First-principles data

Calculations on orthorhombic BiMnO4 in Cmcm, orthorhombic with PET-MAD-S 1.6 (machine-learned potential) yield a volume of 11.4 Å³/atom.
With MACE-MPA-0 (machine-learned potential), we obtain for hexagonal MoNi6Si6 in P6/mmm, hexagonal ((0001)-plane biaxial strain: +2.4%, cell clamped out of plane) (remark: without LO-TO splitting) a highest zone-center phonon frequency of 410 cm-1.
Calculations on CuAu-ordered AlGaAs2 (-3% strain applied along the [100] axis) with PBE+D3(BJ) yield a hole mass (harmonic mean over directions) of 0.178 m_e.
With PBE+D3(BJ), we obtain for W3NbSSe7 in P3m1 a density of states within about 0.4 eV of the Fermi level of 0.217 states/eV per atom.
With r²SCAN+rVV10, we obtain for Al5P2As2Sb in I-4m2 (remark: doubtful: it includes the strain energy of another functional's geometry) a formation energy of -0.54 eV/atom.
Calculations on tetragonal TiSnSr3O7 in I4mm, tetragonal with rigid-ion Morse (force field) yield a bulk modulus of 129 GPa.
Calculations on orthorhombic Ga3AsSb2 in Imm2, orthorhombic (lattice parameters set to In3AsSb2 values) with PET-MAD-S 1.6 (machine-learned potential) yield a bulk modulus of 23 GPa.
With r²SCAN, we obtain for NaAgSc2Te2Se2 in P4/mmm (+3.6% shear strain between [110] and [001]) a density of states within about 0.2 eV of the Fermi level of 0.222 states/eV per atom, an energy relative to the unstrained cell of 2.271 meV/atom and a shear stress of 0.843 GPa.
Calculations on orthorhombic Al8AgCuNi2Pt4 in Imm2, orthorhombic ((001)-plane biaxial strain: +3%, cell clamped out of plane) with PET-OMat-S (machine-learned potential) yield an energy relative to the unstrained cell of 23.67 meV/atom and a mean in-plane stress, positive in tension of 8.295 GPa.
Calculations on orthorhombic LiNa5Se6 in Amm2, orthorhombic with PET-OMat-S (machine-learned potential) (remark: doubtful) yield a formation energy of -0.82 eV/atom.
Calculations on stishovite (SiO2) (at 9 GPa) with HSE yield a computed smallest direct gap of 7.962 eV. In experiments on SiO2 (P42/mnm) at ambient pressure, the optical gap is 8.75 eV (single crystal, 290 K, optical absorption threshold).
Calculations on orthorhombic NiFe3B2 in Fmm2, orthorhombic ([001]–[100] shear strain: +1.12%) with LDA yield a net magnetic moment of 1.05 μB/atom.
With SevenNet-0 (machine-learned potential), we obtain for NbSiC2 in P63mc a formation energy of -0.06 eV/atom.
Calculations on rhombohedral FeBiO3 in R3c, rhombohedral with LDA yield a density of states within about 0.2 eV of the Fermi level of 0.663 states/eV per atom, a spin polarisation near the Fermi level of -66.97 % and a largest spin moment on one atom of 2.161 μB. Measurements on FeBiO3 (R3c) find an ordered moment of 3.9 μB (for Fe, give or take 0.2, including the spin that spreads onto neighbouring oxygen, at 5 K, by inelastic neutron scattering, on a single crystal).
Calculations on orthorhombic NiCuCl4 in Cmmm, orthorhombic (lattice parameters set to CuFeCl4 values) with AM05 (remark: doubtful: it relaxed to a cell whose proportions differ from the given one's by over 8%) yield a density of states within about 0.2 eV of the Fermi level of 0.748 states/eV per atom, a spin polarisation near the Fermi level of 42.87 % and a largest spin moment on one atom of 0.916 μB.
With PET-OMat-S (machine-learned potential), we obtain for trigonal AlY2N3 in P-3m1, trigonal (at 10 GPa) an elastic constant C44 of 119.5 GPa.